Calculated properties

With r²SCAN+rVV10, we obtain for substitutional Bi on the Sb site (BiSb) in PbSb2O6-type MnSb2O6 (8.33% Bi-doped) a total spin magnetic moment of the cell of 30 μB and a largest local magnetic moment (spin contribution) of 4.438 μB. With r2SCAN, we obtain for Ti4NbMoSi2 (Pm) an average DOS within approximately ±0.4 eV of the Fermi level of 1.161 states/eV per atom and an enthalpy of mixing ΔH_mix from the P-4m2 end members Nb5MoSi2 and Ti5MoSi2 of -4.534 meV/atom. Calculations on Mg4SiGe3P2As6 (P1) with r2SCAN yield a volume per atom of 23.6 Å^3/atom. With PBEsol, we obtain for substitutional Cd on the Au site (CdAu) (next to 6 Ag and 6 Au) in Au7Ag2 (P-31m) (1 in every 21 substituted) (remark: doubtful) a ΔE_sub of -0.20 eV. Calculations on Cl substituting for O (3-fold site) in Sr2Ta2O7 (C2/m) (1 in 21) with HSE06 yield a calculated max. energy gap near EF of 3.378 eV, a calculated E_LUMO − E_HOMO of 2.142 eV and a total spin magnetic moment of the cell of 1 μB. In experiments on undoped Sr2Ta2O7 (Cmcm), the band gap is 4.6 eV. With HSE06, we obtain for a neutral Ge-site vacancy (VGe) in a sheet of GeS (Ge-rich limit, 32-atom supercell) an E_form of 2.00 eV. Calculations on Se2O (C2) with rev-vdW-DF2 yield a calculated VBM–CBM gap of 0.81 eV. Calculations on MnNiSn(11-20) surface (P63/mmc) (t_film = 4.3 Å) with r²SCAN+rVV10 yield an E_vac − EF of 4.51 eV.